DFT results

Experiment gives Zn (P63/mmc) a C33 of 61 GPa (hcp), a C44 of 40 GPa (single crystal) and a C66 of 63.6 GPa (hcp, 295 K). With PBE+D3, we obtain for hexagonal close-packed Zn an elastic constant C33 of 80.4 GPa, an elastic constant C44 of 44.2 GPa and an elastic constant C66 of 68.6 GPa. Calculations on Mo2N in I41/amd with SCAN yield an elastic constant C33 of 452 GPa, an elastic constant C44 of 47.0 GPa and an elastic constant C66 of 166 GPa. Experimentally, TmZn (Pm-3m) has a C44 of 52.2 GPa (300 K). With RPBE, we obtain for B2 TmZn an elastic constant C33 of 90.0 GPa, an elastic constant C44 of 45.8 GPa and an elastic constant C66 of 45.8 GPa. In the lab, GdAl2 (Fd-3m) shows a C44 of 64.61 GPa (4 K, measured elastic constants). With rev-vdW-DF2, we obtain for C15 GdAl2 an elastic constant C33 of 165 GPa, an elastic constant C44 of 58.2 GPa and an elastic constant C66 of 58.2 GPa. With HSE06+D3, we obtain for half-Heusler TiNiSn an elastic constant C33 of 278 GPa, an elastic constant C44 of 82.5 GPa and an elastic constant C66 of 82.5 GPa. In experiments on ZrW2O8 (P213), the C44 is 29.4 GPa (0 K, resonant ultrasound). Calculations on ZrW2O8 in P213 with r2SCAN+D3 (remark: D3 may have made this false) yield an elastic constant C33 of 155 GPa, an elastic constant C44 of 26.4 GPa and an elastic constant C66 of 26.4 GPa. Experimentally, Cs2AgBiBr6 (Fm-3m) has a C44 of 8.56 GPa (single crystal, inelastic X-ray scattering). Calculations on Cs2AgBiBr6 double perovskite with r2SCAN+D4 yield an elastic constant C33 of 44.6 GPa, an elastic constant C44 of 8.2 GPa and an elastic constant C66 of 8.2 GPa. In the lab, C (Fd-3m) shows a C44 of 576 GPa (cubic, single crystal). With PBE0, we obtain for cubic C in Fd-3m an elastic constant C33 of 1139 GPa, an elastic constant C44 of 610 GPa and an elastic constant C66 of 610 GPa. Experiment gives BaF2 (Fm-3m) a C44 of 25.4 GPa (single crystal, 300 K, adiabatic). With HSE06 hybrid DFT, we obtain for cubic BaF2 an elastic constant C33 of 92.4 GPa, an elastic constant C44 of 25.3 GPa and an elastic constant C66 of 25.3 GPa. When Hf (P63/mmc) is measured, the C33 is 196.9 GPa (α, hcp, single crystal, 298 K, adiabatic), the C44 is 55.7 GPa (hcp, 298 K) and the C66 is 51.9 GPa (hexagonal, single crystal, 298 K). With optB88-vdW, we obtain for α-Hf an elastic constant C33 of 199 GPa, an elastic constant C44 of 49.4 GPa and an elastic constant C66 of 55.1 GPa. In experiments on Dy (P63/mmc), the C33 is 78.71 GPa (α, hcp, single crystal, 298 K, adiabatic), the C44 is 24.3 GPa (hcp, single crystal, 298 K) and the C66 is 26.4 GPa (hexagonal, single crystal, 4.2 K). Calculations on α-Dy with rev-vdW-DF2 yield an elastic constant C33 of 88.6 GPa, an elastic constant C44 of 24.2 GPa and an elastic constant C66 of 25.7 GPa. Calculations on orthorhombic PbBi2S4 in Pnma with RPBE (remark: it relaxed far from the starting structure) yield an elastic constant C33 of 55.7 GPa, an elastic constant C44 of 18.9 GPa and an elastic constant C66 of 2.7 GPa.